First-principles data

Calculations on Ba2TaSnO6 (P4/mmm, #123) with GGA-PBE yield a density of electronic states g(E) within roughly 0.4 eV on either side of the Fermi level of 0.154 states/eV per atom.

With GGA-PBEsol, we obtain for SnSi4C5 (Imm2, #44) (-1% (001) biaxial strain) (remark: doubtful) a static k value of 11.2.

With GGA-PBEsol, we obtain for ZnScAlO4 (R3m) a volume of 11.3 Å3/atom.

Calculations on InCu7O4 (C2/m, #12) ([001] axis strained uniaxially by +0.5%) with GGA-PBE yield a d_max from In to its first coordination shell of 2.545 Å and an average transverse strain of -0.234 %.

Calculations on Pd5AuSn2 (Amm2, #38) with GGA-PBEsol yield an a-axis length of 4.630 Å, a lattice parameter b of 5.723 Å, a unit-cell edge length c of 9.701 Å, a D_calc of 12.49 g/cm^3, a mean nearest-neighbor separation of 2.783 Å and a minimum first-shell distance around Au of 2.775 Å.

Calculations on MoSSe (P-6m2, #187) (P-6m2 chemical order, 5% hetero-pairs) with LDA (VWN) (remark: doubtful: it includes the strain energy of another functional's geometry) yield a total energy minus that of the P-6m2 configuration in which 30% of pairs are unlike of -0.927 meV atom⁻¹.

Calculations on CdZn3O4 (P3m1) (on the lattice of MgZn3O4) with GGA-PBEsol (remark: doubtful: the gap is so narrow that the bands may be crossed or inverted) yield a calculated band-gap energy of 0.12 eV. In the lab, CdZn3O4 (alloy, P63mc) shows a band gap of 2.46 eV (film, near-band-edge luminescence).

Calculations on a freestanding sheet of Ga3N3H2 with HSE06@PBE (remark: doubtful) yield a CBM depth below vacuum of 0.97 eV.

Calculations on Li8VO6 (R-3, #148) (+1% (0001) biaxial strain) with GGA-PBE yield an out-of-plane strain ε_⊥ for the (0001) orientation of -0.638 %.

Calculations on Li3In (Fm-3m) with PBE+D3 yield a density of electronic states g(E) within roughly 0.2 eV on either side of the Fermi level of 0.389 states/eV per atom, a mean magnitude of the group velocity on the Fermi surface of 8.690 10⁵ m/s, a polycrystalline shear modulus in the Voigt-Reuss-Hill approximation of 14.75 GPa, an E_VRH of 36.88 GPa, an elastic modulus C11 of 31.79 GPa and an elastic modulus C12 of 20.93 GPa.

Calculations on NbWMo2Se8 (P3m1, #156) (P = 8 GPa) with GFN1-xTB (tight binding) yield a volume of 17.0 Å3/atom.

Calculations on Mo2Se3Te (P3m1, #156) (P3m1 chemical order, 24% hetero-pairs) with PET-OMat-S+D3(BJ) (machine-learned potential) yield a volume of 20.8 Å3/atom.

Calculations on a freestanding sheet of sodium tetraiodoaluminate (NaAlI4) with GGA-PBEsol yield a valence band maximum below the vacuum level of 5.88 eV.

Calculations on Sc2AlN3 (P4/mmm, #123) with r²SCAN yield a volume of 10.5 Å3/atom.

With PET-OMat-S (machine-learned potential), we obtain for Ge5Si3 (P3m1, #156) a volume of 22.4 Å3/atom.

Calculations on MgZn3S4 (P3m1, #156) with B3LYP yield a calculated direct band gap of 3.889 eV. When Zn0.75Mg0.25S (alloy, P63mc) is measured, the band gap is 3.95 eV (film, 300 K, optical transmission).